{"compound": "SnMgGe₂O₇", "space_group": "C2", "method": "DFT-LDA", "remark": "doubtful", "hole mass (harmonic mean over directions) [m_e]": 3.100}
{"compound": "Ga₄O", "space_group": "P4̄3m", "method": "r2SCAN+rVV10", "calculated band gap [eV]": 0.0}
{"compound": "InScYN₃", "space_group": "P3m1", "system": "[112̄0], [0001] shear strain component = +3.6%", "method": "GGA-PBE", "remark": "doubtful", "electron effective mass [m_e]": 0.50}
{"compound": "GeTi₃O₈", "space_group": "P312", "system": "ε = -4.5% along [0001], all other strain components zero", "method": "GFN1-xTB (tight binding)", "remark": "doubtful", "hole mass (harmonic mean over directions) [m_e]": 2.945}
{"compound": "zinc-blende SnGe", "method": "revPBE", "remark": "without LO-TO splitting", "highest zone-center phonon [cm-1]": 218}
{"compound": "Hf2SnS3Se3", "system": "sheet, -3% biaxial strain in its plane", "method": "GGA-PBE", "ionization potential [eV]": 5.7}
{"compound": "TiSnPb₂O₆", "space_group": "P4/mmm", "method": "SevenNet-l3i5 (machine-learned potential)", "volume [Å³/atom]": 13}
{"compound": "Sc2YN3", "space_group": "P-3m1", "system": "+1% biaxial strain in the (0001) plane, other dimensions held", "method": "DFT-LDA", "density of states within about 0.2 eV of the Fermi level [states/eV per atom]": 0.029}
{"compound": "LiAg2VO4", "space_group": "Pmn21", "method": "PBE+U", "lattice constant a [Å]": 6.373, "lattice constant b [Å]": 6.287, "lattice constant c [Å]": 5.541}
{"compound": "VScPSb", "space_group": "P6₃mc", "system": "under 15 GPa pressure", "method": "GGA-PBE", "remark": "doubtful", "density of states within about 0.2 eV of the Fermi level [states/eV per atom]": 0.254}
{"compound": "willemite-II Si3N4", "space_group": "I-43d", "system": "-1.5% biaxial strain in the (001) plane", "method": "PW91", "energy relative to the unstrained cell [meV/atom]": 5.110, "mean in-plane stress, positive in tension [GPa]": -5.467}
{"compound": "Ga₆NP₃Sb₂", "space_group": "P3m1", "system": "lattice parameters set to In₆NP₃Sb₂ values", "method": "r²SCAN", "density of states within about 0.4 eV of the Fermi level [states/eV per atom]": 0.117}
{"compound": "Ag₆Mo", "space_group": "Fm3̄m", "system": "-1.5% [111] uniaxial strain", "method": "GGA-PBE", "magnetic moment [μB/atom]": 0.6}
{"compound": "Ti₂CaPbO₆", "space_group": "Pmm2", "method": "GGA-PBEsol", "formation energy [eV/atom]": -2.8}
{"compound": "Ni₂HfCaC₂", "space_group": "P4̄m2", "system": "biaxial ε∥ = -3%, (001) plane", "method": "GGA-PBE", "density of states within about 0.2 eV of the Fermi level [states/eV per atom]": 0.415, "energy relative to the unstrained cell [meV/atom]": 32.91, "mean in-plane stress, positive in tension [GPa]": -12.51}
{"compound": "CsK₅S₆", "space_group": "Amm2", "method": "r²SCAN", "electron effective mass [m_e]": 0.54}
{"compound": "FePtGa2", "space_group": "P4/mmm", "method": "GGA-PBEsol", "formation energy [eV/atom]": -0.4}
{"compound": "CuPt", "space_group": "R3̄m", "system": "lattice parameters set to PtAg values", "method": "GGA-PBE", "calculated band gap [eV]": 0.0}
{"compound": "rock-salt vanadium(IV) carbide", "expt.": "volume = 9.14 Å³/atom (diffraction)", "method": "revPBE", "volume [Å³/atom]": 9}
{"compound": "P2Se3", "space_group": "P21/c", "system": "+2.4% uniaxial strain along [100]", "method": "revPBE+D3(BJ)", "calculated band gap [eV]": 0.7}
{"compound": "NiCoFe₂", "space_group": "Imm2", "method": "DFT-LDA", "density of states within about 0.2 eV of the Fermi level [states/eV per atom]": 1.229, "mean Fermi velocity [10⁵ m/s]": 2.266, "spin polarisation near the Fermi level [%]": -12.80, "largest spin moment on one atom [μB]": 2.158}
{"compound": "Zn₃Cd₂S₃Te₂", "space_group": "R3m", "method": "GGA-PBEsol", "volume [Å³/atom]": 25}
{"compound": "TaNb3N4", "space_group": "P-6m2", "method": "GGA-PBE", "volume [Å³/atom]": 11}
{"compound": "MoWS₄", "system": "ultrathin sheet", "method": "SCAN", "electron affinity [eV]": 4.3}